Calculated properties

CoMnPtZn [F-43m, no. 216], gold substitutional on cobalt, substituted fraction x = 1/8 by r2SCAN => a 6.005 Å, average distance from the impurity site to the 8 nearest atoms 2.669 Å, relative change in volume per atom 1.875 %
gallium(III) sulfide [Cmc21, no. 36], two-dimensional (2D) nanosheet, layer count 1 by r2SCAN+D3(BJ) => E_vac − E_VBM 6.93 eV
InRuSc, film, in (10-10) orientation,, ca. 11 Å thick, in the ordered crystal's own setting, outermost In sites occupied by Cd by PBEsol => D(E) averaged from about 0.2 eV below to about 0.2 eV above E_F 0.759 states/eV per atom
Ge3Si [I-42d], (110) surface, 4.0 Å film, hydrogen-capped by HISS => theoretical bandgap energy 3.12 eV
Fe4MnSc [F-43m, no. 216], ruthenium substitutional on iron, substituted fraction x = 1/16 by HSE12s (remark: doubtful: the run may have ended in a false, metastable or unconverged electronic or spin state) => D(E) averaged from about 0.4 eV below to about 0.4 eV above E_F 0.548 states/eV per atom, spin polarization near the Fermi level -34.86 %, total spin moment per cell 61.75 Bohr magnetons, maximum local spin moment 4.494 Bohr magnetons
Rb3NbSe3Te [Cmc21] by r2SCAN => heat of formation -1.25 eV atom⁻¹
Ca3HfN6Zr2(100) surface [C2/m, no. 12], 21.1 Å thick film by r2SCAN+rVV10 => E_vac − E_VBM 3.45 eV
Br3InTl [R3, no. 146], gallium substitutional on thallium (site 1 of 2), substituted fraction x = 1/6 by WC (remark: doubtful: it includes the strain energy of another functional's geometry) => substitutional energy 0.73 eV
ordered Ge0.125Si0.875 [P-4m2, no. 115], cobalt substitutional on silicon (site 3 of 4), substituted fraction x = 1/28 by r2SCAN => total spin moment per cell 0.999 Bohr magnetons, maximum local spin moment 0.950 Bohr magnetons
AlAsGaN(110) surface [P2221, no. 17], 3.6 Å thick film by PBEsol => surface energy per unit area 0.27 J/m2
BiSbSnTe4 [P2/m, no. 10], two-dimensional (2D) nanosheet, layer count 1 by HSE06 => theoretical direct band gap 1.079 eV
Ti12PtIn3 [P4/mmm], neutral Ti vacancy (site 4 of 5), 32-atom cell, from the pure elements by r2SCAN+SOC (remark: doubtful: it includes the strain energy of another functional's geometry) => defect formation enthalpy ΔH_f 1.63 eV
Ag2FeO8RbV2 [P-3, no. 147] by r2SCAN+rVV10 (remark: not the ground state) => maximum local spin moment 4.051 Bohr magnetons [measured: ordered moment 3.3 μB (for Fe, 1.5 K, neutron powder diffraction)]
Ag5In2Sn2 [P-1] by r2SCAN => mean atomic volume 20.8 Å³/atom
Al2In6O8Pt [Fm-3m, no. 225] by PBEsol => signed birefringence (n_ε − n_ω) 0.000
ZrAuCu [I4mm], (100) surface, 5.1 Å film by r2SCAN => D(E) averaged from about 0.2 eV below to about 0.2 eV above E_F 0.655 states/eV per atom
Ba3CaFe2O9 [P-3m1, no. 164], indium substitutional on iron, substituted fraction x = 1/4 by PBEsol (remark: doubtful: the moment doesn't fit the electron count, so bands are partly filled on this k-mesh) => total spin moment per cell 2.509 Bohr magnetons, maximum local spin moment 2.192 Bohr magnetons
Co3Ir2 [I4/mmm, no. 139], nickel substitutional on iridium, substituted fraction x = 1/10 by r2SCAN => D(E) averaged from about 0.4 eV below to about 0.4 eV above E_F 1.080 states/eV per atom, spin polarization near the Fermi level -42.34 %, total spin moment per cell 32.35 Bohr magnetons, maximum local spin moment 2.045 Bohr magnetons
MoSTe [P-6m2, no. 187] by LDA => theoretical energy gap between occupied and unoccupied states 0.000 eV
Ag2Pd [Pnma, no. 62] by rev-vdW-DF2 => D(E) averaged from about 0.4 eV below to about 0.4 eV above E_F 0.360 states/eV per atom
OSn2Ti6(0001) surface [P-3m1, no. 164], 4.7 Å thick film by SOGGA (remark: doubtful: it includes the strain energy of another functional's geometry) => surface energy per unit area 2.04 J/m2
Mo3N6TiZr2 [P312, no. 149], neutral molybdenum-site vacancy (site 1 of 3), 36-atom simulation cell by r2SCAN+D3(BJ) => D(E) averaged from about 0.4 eV below to about 0.4 eV above E_F 0.308 states/eV per atom
Ca3Ge4Ir4 [I-43m, no. 217] by SG4 => D(E) averaged from about 0.4 eV below to about 0.4 eV above E_F 0.423 states/eV per atom
ordered AlGaSe2Te0.5S0.5 [P1, no. 1] by PET-OMat-S+D3(BJ) (machine-learned potential) => heat of formation -0.64 eV atom⁻¹
Al8Cu2Eu4NiPt [Cm, no. 8] by SevenNet-l3i5 (machine-learned potential) => Hill shear modulus 24.70 GPa, modulus of elasticity (Hill average) 65.04 GPa, highest Gamma-point phonon wavenumber of the calculated cell 308.8 cm^-1, alloy formation enthalpy from the Amm2 parent compounds Eu2PtCuAl4 and Eu2NiCuAl4 -0.730 meV per atom, ν_H 0.317, polycrystalline longitudinal sound velocity 3.865 km/s
scheelite-type strontium molybdate [I41/a, no. 88], titanium substitutional on strontium, substituted fraction x = 1/8 by BEEF-vdW => total spin moment per cell 2.002 Bohr magnetons, maximum local spin moment 1.514 Bohr magnetons
Al5As5InSb [Cm, no. 8], neutral interstitial indium, 36-site supercell, all Δμ = 0 relative to the elemental phases by r2SCAN+rVV10 => defect formation enthalpy ΔH_f 3.23 eV
Co3In2O8 [C2/m, no. 12], neutral cobalt-site vacancy (site 2 of 2), 26-site supercell, all Δμ = 0 relative to the elemental phases by HSE06 (remark: doubtful: it includes the strain energy of another functional's geometry) => defect formation enthalpy ΔH_f 7.10 eV
TiV2MoN4 [P3m1], neutral V vacancy (site 2 of 2), 32-atom cell by r2SCAN => D(E) averaged from about 0.4 eV below to about 0.4 eV above E_F 0.377 states/eV per atom
Cu2I4Zn(101) surface [I-42m, no. 121], 10.6 Å thick film by PBEsol => surface energy per unit area 0.14 J/m2
Co2FeNi(11-20) surface [R3m, no. 160], 7.4 Å thick film by HSE06 (remark: doubtful: the run may have ended in a false, metastable or unconverged electronic or spin state) => electron work function 4.19 eV
NiRhZn2(110) surface [Fm-3m, no. 225], 8.2 Å thick film by vdW-DF3-opt2 => D(E) averaged from about 0.2 eV below to about 0.2 eV above E_F 0.514 states/eV per atom